Simulation summary

formula	symmetry	method	volume [A^3/atom]	lab value
Ti5VGa3	P63/mcm, #193	r²SCAN	15.8	-
AuGa5	C2/m	r²SCAN	18.2	-
CrNi3Pt12	P4/mmm, #123	r²SCAN	14.4	-
WMo2Te4Se2	P3m1, #156	r²SCAN+rVV10	24.7	-
Ba5Re3O15Cl	P63cm	r²SCAN	16.9	-
Y10RuAl3	P63/mmc, #194	r²SCAN	27.5	volume 27.28 Å³/atom (293 K, diffraction)
Mn19Ge12	C2	r²SCAN	15.4	-
Na2CePrSe4	P2/m, #10	r²SCAN+rVV10	27.4	-
NaFe2Mo3O12	P-1, #2	r²SCAN+U	14.6	volume 14.37 Å³/atom (293 K, diffraction)
SrRhV2O8	P-3m1, #164	r²SCAN	14.6	-
RhGeTe4	Cmc21, #36	r²SCAN+rVV10	28.3	-
Zn6Ga2Al	C2/m	r²SCAN	16.4	-
Rb2OsBrCl6	P-1, #2	r²SCAN+rVV10	29.6	-
Mg5RhCu4	P4/mmm, #123	r²SCAN	15.1	-
C30H48O2	P-1, #2	r²SCAN+rVV10	7.7	-
Rb2Na3H5	C2/m, #12	r²SCAN	18.8	-
NiRhPd6	P4/mmm	r²SCAN	14.4	-
Th2IrBr2	R-3m, #166	r²SCAN+rVV10	30.4	-
potassium ruthenate(VI)	Pnma, #62	r²SCAN	17.9	-
YScNi2B2C2	P4mm, #99	r²SCAN	11.4	-
C10H10Cl2N2O8	P21/c, #14	r²SCAN+rVV10	9.9	-
Rb2NaVCl6	Fm-3m, #225	r²SCAN+U+rVV10	25.8	-
calcium chloride iodide	C2/m, #12	r²SCAN+rVV10	34.2	-
Y2UPuP4	P2/m, #10	r²SCAN	23.2	-